Computed values

Si$_2$CGe in Cmm2, no. 35 (uniaxial [001] strain of +2%) was studied in r2SCAN, where its volume equals 15.2 Å³/atom.

Within LDA, Y5As in R-3m is found to have a volume of 28.8 Å³/atom.

LaSe2 in P4/nmm was studied in r2SCAN, where its volume equals 25.9 Å³/atom.

C$_5$H$_3$Cl$_2$HgI$_2$P in C2/c, no. 15 was studied in r2SCAN+D3(BJ), where its volume equals 21.0 Å³/atom.

Within HSE06, Hf2PdSb3 in P-4m2 is found to have a volume of 21.8 Å³/atom.

Experiment gives NbIrSi (Pnma) a volume of 14.76 Å³/atom (diffraction). Within MS1, NbIrSi in Pnma, no. 62 is found to have a volume of 14.7 Å³/atom.

MnAl$_6$Sn$_2$ in P-62m, no. 189 was studied in r2SCAN+rVV10, where its volume equals 18.3 Å³/atom.

LaSH in P-6m2, no. 187 (under 3 GPa pressure) was studied in r2SCAN, where its volume equals 17.7 Å³/atom.

Co5Ni2Si2Ge2 in P3m1 was studied in PBEsol, where its volume equals 11.3 Å³/atom.

AcLaTl2Te3Se in C2/m (+1% biaxial strain in the (001) plane) was studied in r2SCAN, where its volume equals 38.6 Å³/atom.

Experiment gives In2O3 (R-3c) a volume of 12.61 Å³/atom (diffraction). indium(III) oxide (In$_2$O$_3$) in Pbca, no. 61 was studied in PET-OMat-S (machine-learned potential), where its volume equals 13.1 Å³/atom.

TlSeS in P2$_1$/c, no. 14 was studied in MACE-MPA-0+D3(BJ) (machine-learned potential), where its volume equals 28.3 Å³/atom.

Ni$_5$Si in Cmmm, no. 65 (FM) was studied in r2SCAN, where its volume equals 10.5 Å³/atom.

VNi$_6$Si in P4/mmm, no. 123 was studied in r2SCAN, where its volume equals 10.7 Å³/atom.

Within PBEsol, ScAgNiGa in P-3m1, no. 164 is found to have a volume of 16.1 Å³/atom.

AsOF in Cc, no. 9 (+3% (100) biaxial strain) was studied in PET-OMat-S+D3(BJ) (machine-learned potential), where its volume equals 17.7 Å³/atom.

Hf$_3$Zr$_3$FeBi$_2$ in P-62m, no. 189 was studied in PBEsol, where its volume equals 21.1 Å³/atom.

Mg$_2$HfZrRh$_2$Ga$_2$ in P-4m2, no. 115 (P-4m2 ordering, 33% unlike pairs) was studied in PBEsol, where its volume equals 17.4 Å³/atom.

Within HISS, La2Au6Al in P-3m1 is found to have a volume of 21.8 Å³/atom.

Within PBEsol, MnSn2TaO8 in Immm is found to have a volume of 11.6 Å³/atom.

Hg2Cd5S4Se3 in R3m was studied in HSE06, where its volume equals 27.1 Å³/atom.

Experimentally, CaGe2O5 (P1) has a volume of 11.28 Å³/atom (diffraction). titanite-type CaGe$_2$O$_5$ in C2/c, no. 15 was studied in r2SCAN, where its volume equals 11.5 Å³/atom.

In the lab, CoPt3 (Pm-3m) shows a volume of 14.06 Å³/atom (diffraction). Within LDA, CoPt3 in Pm-3m (spins parallel) is found to have a volume of 13.8 Å³/atom.

Within MACE-MPA-0 (machine-learned potential), Ti$_3$FeS$_6$ in R-3, no. 148 is found to have a volume of 16.6 Å³/atom.

Mn$_2$CrTiS$_6$ in R3, no. 146 was studied in PBEsol (remark: not the ground state), where its volume equals 15.3 Å³/atom.

Within PBEsol, Sr$_4$La$_4$Sb$_3$As in Amm2, no. 38 is found to have a volume of 32.4 Å³/atom.

Within MACE-MPA-0 (machine-learned potential), Al$_7$P$_5$As$_2$ in R3m, no. 160 is found to have a volume of 21.4 Å³/atom.

TiZrPtS$_6$ in P3m1, no. 156 (under 1 GPa pressure) was studied in rev-vdW-DF2, where its volume equals 19.4 Å³/atom.

Ag$_2$BiAsSe$_4$ in Imma, no. 74 was studied in PBEsol, where its volume equals 22.3 Å³/atom.

As measured, unstrained TaB2 (P6/mmm) has a volume of 8.90 Å³/atom (diffraction). Within MS2, AlB2-type TaB2 in P6/mmm (+3% biaxial strain in the (10-10) plane) is found to have a volume of 9.5 Å³/atom.

Within r2SCAN, WFeNi$_6$ in P4/mmm, no. 123 (under 5 GPa pressure) is found to have a volume of 11.0 Å³/atom.

ZrNi$_2$Cu in I4/mmm, no. 139 was studied in r2SCAN, where its volume equals 13.3 Å³/atom.